DFT results

Within SevenNet-0 (machine-learned potential), MnAuSrAs2 (I-4m2, no. 119) is found to have an E_f of -0.53 eV atom⁻¹.
Within MACE-MPA-0 (machine-learned potential), YAl3InN5 (Imm2) is found to have an E_f of -0.88 eV atom⁻¹.
ordered Hf0.25Ti0.75O2 (C222, no. 21) was studied in GGA-PBEsol, where its E_f equals -3.27 eV atom⁻¹.
Within SCAN, tetragonal Mo2N (remark: doubtful: it includes the strain energy of another functional's geometry) is found to have an E_f of -0.30 eV atom⁻¹. In the lab, it shows a formation enthalpy of -81.9 kJ/mol (at 298 K, by combustion calorimetry).